PBEsol predicts that InGa$_3$NAs$_3$ in Cm, No. 8 has an incompressibility of 74 GPa.
rSCAN gives MgSiO$_3$ post-perovskite in Cmcm, No. 63 a volume of 8.1 A^3/atom. In the lab, MgSiO3 (Pbca) shows a volume of 10.41 Å³/atom (diffraction).
r2SCAN gives Si$_9$C in R3m, No. 160 a density of states within about 0.2 eV of the Fermi energy of 0.031 states/eV per atom.
GFN1-xTB (tight binding) predicts that SiC in P-6m2 (-0.5% uniaxial strain along [11-20]) has a volume of 15.9 A^3/atom. As measured, unstrained SiC (27-layer polytype, R3m) has a volume of 10.34 Å³/atom (diffraction).
AM05 predicts that MgCdSnSeS$_2$ in Cm, No. 8 (remark: doubtful: it includes the strain energy of another functional's geometry) has a heat of formation of -0.69 eV atom⁻¹.
HSE06+D3(BJ) gives BiSb3STe5 in Pm (-1.2% uniaxial strain along [001]) a computed energy band gap of 0.45 eV.
HSE06 predicts that BaMnSO in P21/m has a volume of 20.4 A^3/atom.
r2SCAN gives ordered Sn$_{0.2}$Ge$_{0.8}$ in Imma, No. 74 (-1.2% biaxial strain in the (100) plane) a computed energy band gap of 0.00 eV.
PET-OMAD-S (machine-learned potential) predicts that PbSnSSe in P2$_1$/m, No. 11 has an incompressibility of 52 GPa.
PET-OMAD-S+D3(BJ) (machine-learned potential) predicts that NaAlI$_4$ in I-4, No. 82 (on the lattice of CuAlI4) has a lowest Γ-point phonon frequency excluding acoustic modes (imaginary reported as negative) of 35.68 cm⁻¹.
AM05 predicts that Ta in Im-3m, No. 229 (+2% uniaxial strain along [001], other dimensions held) has a density of states within about 0.2 eV of the Fermi energy of 1.386 states/eV per atom, an average Fermi velocity of 5.757 10⁵ m/s, a direction-averaged ω$_p$ of 8.644 eV, an ω$_p$ (basal plane) of 8.721 eV, a free-carrier plasma energy in the c direction of 8.487 eV and an orientationally averaged ρλ figure of merit of 4.339 10⁻¹⁶ Ω m². Experiment gives unstrained Ta (Im-3m) a plasma energy of 7.2 eV (295 K, Drude fit) and a plasma energy of 6.2 eV.
PBEsol gives Hf4TaW3Si4 in I-42m (-2.25% biaxial strain in the (001) plane) (remark: doubtful) a density of states within about 0.4 eV of the Fermi energy of 0.449 states/eV per atom.
PBEsol predicts that BeCd$_4$S$_5$ in I-4, No. 82 (at 2 GPa) has a total (electronic + ionic) dielectric constant of 9.4.
PBEsol gives TiNb$_2$Si$_2$ in P4/mbm, No. 127 a volume of 15.3 A^3/atom.
r2SCAN gives LuAu5 in F-43m a heat of formation of -0.41 eV atom⁻¹.
r2SCAN predicts that MgCd$_2$ZnSe$_4$ in P3m1, No. 156 has a density ρ of 4.906 g/cm³, a mean nearest-neighbour (NN) spacing of 2.559 angstrom, a cell length a of 4.217 angstrom, a c-axis length of 13.85 angstrom and an average Se-site bond length (4 nearest neighbors) of 2.589 angstrom.